Computed values

r²SCAN gives RbKLu<sub>2</sub>S<sub>4</sub> (C2/m, no. 12) a computed direct band gap of 2.825 eV. HSE06@PBE gives calcium selenate (CaSeO<sub>4</sub>) (P6<sub>2</sub>22, no. 180) (in the CaSO<sub>4</sub> lattice) a computed direct band gap of 6.181 eV. r2SCAN+rVV10 gives rhombohedral boron nitride a computed direct band gap of 5.323 eV. Experiment gives BN (hexagonal layered, P63/mmc) a smallest direct gap of 6.36 eV (film, 300 K, photocurrent excitation spectroscopy). GW (G0W0@PBE) predicts that NaCl-type sodium bromide (under 4.5 GPa) has a computed direct band gap of 7.056 eV. As measured, NaBr (NaCl structure, Fm-3m) at ambient pressure has a band gap of 7.5 eV. HSE06@PBE predicts that GaBNP (R3m, no. 160) (in the AlBNP lattice) has a computed direct band gap of 1.793 eV. PBE predicts that Na<sub>5</sub>AuO<sub>2</sub>S (P4/mmm, no. 123) (under biaxial strain of -2.4% in the (001) plane, other dimensions fixed) has a computed direct band gap of 2.290 eV. PBE0@PBE predicts that GeSi<sub>2</sub>O<sub>6</sub> (C222, no. 21) has a computed direct band gap of 7.394 eV. PBE0@PBE gives cesium silver indium chloride double perovskite (under biaxial strain of +4.5% in the (001) plane, other dimensions fixed) a computed direct band gap of 3.069 eV.